First-principles data

formula  space group  system  functional  remark  result  experiment
AuSb2  Pa-3  -  PET-MAD-S 1.6 (machine-learned potential)  -  formation energy -0.05 eV per atom  formation enthalpy -19.5 kJ/mol, or -0.0674 eV/atom (298 K)
Si3C  P-4m2  As substituting for Si (next to 2 C), under +1.2% of biaxial strain in the (001) plane, 1 in 24  GFN1-xTB (tight binding)  -  average DOS within approximately ±0.4 eV of the Fermi level 0.130 states/eV per atom  -
ordered MgS0.8Te0.2(100) surface  I-4m2  film 4.1 angstroms in thickness  PBEsol  -  E_vac − E_CBM 3.25 eV  -
Hf2ZrS4Se2  C2/m  2D sheet, 1 monolayer  PBE+D3(BJ)  -  calculated band-gap energy 0.79 eV  -
CdHg3Zn2Te6  P3m1  neutral Va_Zn (site 2 of 2), 36-atom host supercell  PBEsol  -  avg. 1NN radial relaxation around the defect (+ outward, − inward) -0.110 angstrom; displacement d_max of the most displaced host atom 0.427 angstrom  -
TiO2(001) surface  Pnma  film 18.0 angstroms in thickness  PBEsol  -  calculated direct gap Eg,dir 2.824 eV  bulk TiO2 (anatase, I41/amd): smallest direct gap 3.98 eV (experiment quoted from earlier work)
Ca2ZnN2  I4/mmm  -  PBEsol  -  electron effective mass 1.22 m0  -
ordered Mg0.5Cd0.25Zn0.25O(11-20) surface  P3m1  film 5.0 angstroms in thickness  PBEsol  -  average nearest-neighbor distance 1.938 angstrom; slab thickness between the outermost nuclei 3.714 angstrom; shortest nearest-neighbor distance 1.855 angstrom  -
K3BrI2  P-3m1  (10-10) surface, 8.6 Å film  PBE  -  average nearest-neighbor distance 3.296 angstrom; slab thickness between the outermost nuclei 7.566 angstrom; shortest nearest-neighbor distance 3.118 angstrom  -
MnBi2Te4  R-3m  2D sheet, 2 ML  LDA  -  calculated band-gap energy 0.24 eV  MnBi2Te4 (R-3m): band gap 0.06 eV (film, 2 layers, 7 eV laser ARPES)
alpha-Mg(0001) surface  -  film 15.5 angstroms in thickness  EAM (force field)  -  γ_surf 0.36 J m-2  Mg (P63/mmc): mean surface energy 0.79 J/m²
orthorhombic MgSiN2(010) surface  Pna21  film 13.0 angstroms in thickness  PBE  -  γ_surf 1.91 J m-2  -
B20 NiSi  -  -  r2SCAN+rVV10  doubtful: it includes the strain energy of another functional's geometry  formation energy -0.39 eV per atom  NiSi (Pnma): formation enthalpy -86.3 kJ/mol
ordered In0.5Ga0.5N  P3m1  -  PBEsol  -  calculated band-gap energy 0.31 eV  In0.5Ga0.5N (alloy, wurtzite, P63mc): band gap 1.75 eV (film, 295 K, optical absorption)
In2GaB3N3P3  P31m  neutral P_i, relative to the pure elements, supercell of 36 atoms  vdW-DF-C09  doubtful: it includes the strain energy of another functional's geometry  defect formation energy 4.22 eV  -
Ge  -  -  LDA  -  average volume per atom 22.3 Å3/atom  volume 22.63 Å³/atom (diffraction)
marcasite FeTe2  Pnnm  (010) surface, 6.2 Å film  PBEsol  -  average DOS within approximately ±0.2 eV of the Fermi level 1.255 states/eV per atom; spin polarisation near the Fermi level -82.43 %; largest atomic spin magnetic moment 1.721 μ_B  -
ilmenite-type LiNbO3  -  -  PBE  -  K0 82 GPa  LiNbO3 (trigonal, R3c): bulk modulus 117.38 GPa (single crystal, 298 K, Hill average of single-crystal constants, adiabatic, ultrasonic pulse)
In3AsSb2  Cm  neutral Va_As, 30-atom supercell at +2.25% equibiaxial strain parallel to (001), pure elements as reservoirs  PBEsol  doubtful  defect formation energy 2.19 eV  -
HfTiO4  C2/m  (100) surface, 5.1 Å film  WC  doubtful: it includes the strain energy of another functional's geometry  γ_surf 1.18 J m-2  -
tetragonal AgNbO3  -  -  GW (G₀W₀@PBE)  -  calculated band-gap energy 1.86 eV  AgNbO3 (perovskite): band gap 2.8 eV
Li2TaPO6  R3  neutral Va_O (next to 1 P), 40-atom host supercell  PBE  -  calculated maximum bandgap in the neighbourhood of the Fermi energy 2.627 eV; calculated occupied-unoccupied gap 2.627 eV  -
BAlSb2(11-20) surface  R3m  film 6.1 angstroms in thickness  r2SCAN  -  calculated band-gap energy 0.00 eV  -
BiSbSeTe2  -  Cd_Bi in a sheet, 1/4 substitution  PBEsol  -  lattice constant a 4.194 angstrom; lattice parameter b 7.263 angstrom; out-of-plane distance between the outermost atoms 7.063 angstrom; mean distance between the dopant and its 6 nearest neighbours 2.944 angstrom; relative change in area per atom -0.881 %  -